compound & symmetry & system & functional & result & lab value \\
\hline
RhSmSr₃O₆ & #167 & - & DFT-PBEsol & cell length a 9.726 Å; c-axis lattice parameter 11.36 Å & a = 9.786, c = 11.481 Å (powder X-ray diffraction) \\
PbLiCsSe₂ & - & (001)-oriented slab, thickness ≈ 10 Å, indices referred to the ordered cell, Tl substituted for the outermost Cs & DFT (LDA) & electron affinity (EA) 4.0 eV & - \\
Ni₃Pt₃Ge₄ & #38 & neutral missing germanium atom (next to 4 Ni and 4 Pt), 30-atom host supercell, chemical potentials taken from the elemental phases & DFT-PBEsol & formation energy 2.0 eV & - \\
GaCoMo₄S₈ & #216 & - & PET-OMat-S (machine-learned potential) & cell volume per atom 17 A^3/atom & - \\
Y3TaPd12 & P4/mmm & neutral Y-on-Pd antisite (site 4 of 5), 32-atom cell & DFT-PBEsol & average DOS within approximately ±0.4 eV of the Fermi level 0.278 states/eV per atom & - \\
Zr₃C₂ & #166 & (112̄0) surface plane, 6.6 Å thick & DFT (r2SCAN) & ⟨d_NN⟩ 2.168 Å; separation of the film's two opposite outermost atomic planes 4.892 Å; shortest interatomic distance 2.097 Å & - \\
SnGa₆Ag & #123 & copper dopant on a silver site, sublattice concentration 1/4 & DFT (r2SCAN) & cell length a 4.266 Å; c-axis lattice parameter 8.275 Å; average distance from the dopant site to its 12 nearest neighbors 2.848 Å; per-atom volume change ΔV/V_0 -1.225 % & - \\
ordered Cs₀.₆Rb₀.₄I & #12 & (100) surface plane, 22.9 Å thick & PET-MAD-S 1.6 (machine-learned potential) & surface energy σ 0.2 J m-2 & - \\